crystal & space group & case & functional & remark & result & experimental value \\
\hline
AgPtSr₂As₂ & P6̄m2 & - & PBEsol & - & B0 69 GPa & - \\
MoSi₃C₄ & P3m1 & neutral vacancy on the C sublattice (V_C) (site 3 of 4), 32 atoms per supercell, pure elements as reference & PBEsol & - & ΔEf 0.88 eV & - \\
GaNi₂Mg(110) surface & Fm3̄m & 8.3 Å thick film & LDA & - & density of electronic states g(E) within roughly 0.2 eV on either side of the Fermi level 0.490 states/eV per atom & - \\
Nb₃TaC₂N₂ & Pm & - & SevenNet-0 (machine-learned potential) & - & B0 287 GPa & - \\
GeSi₁₁ & P3m1 & - & PBE & - & calculated max. energy gap near EF 0.360 eV; calculated HOMO-LUMO gap 0.360 eV & - \\
ScGaAl2As4 & I4/mmm & - & PBEsol & doubtful & density of electronic states g(E) within roughly 0.4 eV on either side of the Fermi level 0.391 states/eV per atom & - \\
Ca₂N(112̄0) surface & R3̄m & 5.4 Å thick film & r2SCAN+D4 & doubtful: it includes the strain energy of another functional's geometry & surface energy 1.01 J/m^2 & - \\
Ca₃H₂I₄(100) surface & I4/mmm & 17.9 Å thick film & r²SCAN & - & distance between the top and bottom atomic planes of the slab 18.47 angstrom; shortest nearest-neighbor distance 2.134 angstrom & - \\
VSiC₂ & P6₃mc & neutral antisite Si on the C sublattice (Si_C) (next to 3 Si and 1 V), 32 atoms per supercell, pure elements as reference & PBE & doubtful: it includes the strain energy of another functional's geometry & ΔEf 2.85 eV & - \\
AuBr & P42/ncm & Pb substituting for Au, under -1.6% of biaxial strain in the (001) plane, 1 in 16 & PBE+D3(BJ) & - & substitutional energy -0.22 eV & - \\
Nb₂TaN₃ & P6̄m2 & W replacing Nb (W_Nb), (0001)-oriented, in-plane biaxial strain of +1.5%, 1 of 8 sites doped & PBEsol & - & substitutional energy 1.74 eV & - \\
Al3Sb2P & I-4m2 & (100) surface, 4.2 Å film & PBE & - & VBM depth below vacuum 4.98 eV & - \\
Zn₃MgS₄(112̄0) surface & P3m1 & 5.7 Å thick film & HSE06@PBE & - & calculated direct gap Eg,dir 4.047 eV & Zn0.75Mg0.25S (alloy, P63mc): band gap 3.95 eV (film, 300 K, optical transmission) \\
ε-FeSi-type NiSi(001) surface & - & 9.0 Å thick film & LDA & - & work function Φ 4.88 eV & NiSi (Pnma): work function 4.82 eV \\
CdSiCTe & P3m1 & Al replacing Si (Al_Si), 1 of 9 replaced & PBE+D3(BJ) & - & density of electronic states g(E) within roughly 0.4 eV on either side of the Fermi level 0.235 states/eV per atom & - \\
NbHfS₄ & - & 2D sheet & PBE & - & maximum zone-centre phonon frequency ω_max of the modelled cell 366.6 cm^-1 & - \\